When hexagonal bismuth niobate (P63, hexagonal) is calculated with r2SCAN, the electronic permittivity by r2SCAN is 3.97.

We ran r2SCAN on cubic CsBaBi (F-43m, cubic) and found that its electronic permittivity by r2SCAN is 6.22.

We ran r2SCAN on rhombohedral Al2(N3)3N (R-3m, rhombohedral) and found that its electronic permittivity by r2SCAN is 2.00.

We ran r2SCAN on Si2N3H (P63/m) and found that its electronic permittivity by r2SCAN is 2.97.

We ran r2SCAN on rhombohedral CsBiSe2 (R-3m, rhombohedral) and found that its electronic permittivity by r2SCAN is 8.12.

We ran r2SCAN on hexagonal barium chloride (P-62m, hexagonal) and found that its electronic permittivity by r2SCAN is 3.12.

We ran r2SCAN on tetragonal aluminum thiophosphate (P-42c, tetragonal) and found that its electronic permittivity by r2SCAN is 4.29.

We ran r2SCAN on orthorhombic TiP2S6 (Fdd2, orthorhombic) and found that its electronic permittivity by r2SCAN is 5.53.

When triclinic CdBr2Cl3 (P1, triclinic) is calculated with r2SCAN, the electronic permittivity by r2SCAN is 3.87.

We ran r2SCAN on AlPO4 (P42/mmc) and found that its electronic permittivity by r2SCAN is 2.01. When AlPO4 (P3221) is measured, the electronic permittivity is 2.35 (along c, optical value quoted from Weber's handbook).

We ran r2SCAN on LaMgInTe4 (I-4) and found that its electronic permittivity by r2SCAN is 9.14.

When hexagonal BiHg3SeS3Br (P63mc, hexagonal) is calculated with r2SCAN, the electronic permittivity by r2SCAN is 7.66.

We ran r2SCAN on monoclinic Mg2NbN3 (C2/c, monoclinic) and found that its electronic permittivity by r2SCAN is 6.04.

We ran r2SCAN on tetragonal lithium thulium oxide (I41/amd, tetragonal) and found that its electronic permittivity by r2SCAN is 3.51.

When triclinic calcium carbide (P-1, triclinic) is calculated with r2SCAN, the electronic permittivity by r2SCAN is 7.36.

We ran r2SCAN on rhombohedral MgAl2Se4 (R-3m, rhombohedral) and found that its electronic permittivity by r2SCAN is 5.07.

When wurtzite cadmium telluride (P63mc, hexagonal) is calculated with r2SCAN, the electronic permittivity by r2SCAN is 7.23. Experimentally, CdTe (zincblende, F-43m) has an electronic permittivity of 7.1 (300 K).

We ran r2SCAN on cubic beryllium oxide (Fm-3m, cubic) and found that its electronic permittivity by r2SCAN is 3.46. In the lab, BeO (wurtzite, P63mc) shows an electronic permittivity of 3.

We ran r2SCAN on trigonal Au3VO4 (P-3m1, trigonal) and found that its electronic permittivity by r2SCAN is 5.68.

We ran r2SCAN on cubic silicon arsenide (Fd-3m, cubic) and found that its electronic permittivity by r2SCAN is 4.50.

When rhombohedral barium zirconium borate (R-3c, rhombohedral) is calculated with r2SCAN, the electronic permittivity by r2SCAN is 3.28.

When beta-Ca2SiO4 (P21/c) is calculated with r2SCAN, the electronic permittivity by r2SCAN is 3.10.